Calculated properties

* Pd5S2 in C2/c, pH: 0: a Pourbaix diagram (r2SCAN, with tabulated energies of ions and oxides) ΔG_pbx (pH 0, 0 V) 0.06 eV/atom, proportion of atoms other than O and H forming aqueous or gaseous species at 0 V and pH 0 0.00 %, V(O-containing solid products)/V(parent) at pH 0, E = 0 V 0.0
* Co₃PdTe₈ in C2/m, pH: 0: a Pourbaix diagram (r2SCAN+rVV10, with tabulated energies of ions and oxides) ΔG_pbx (pH 0, 0 V) 0.08 eV/atom, proportion of atoms other than O and H forming aqueous or gaseous species at 0 V and pH 0 25 %, V(O-containing solid products)/V(parent) at pH 0, E = 0 V 0.0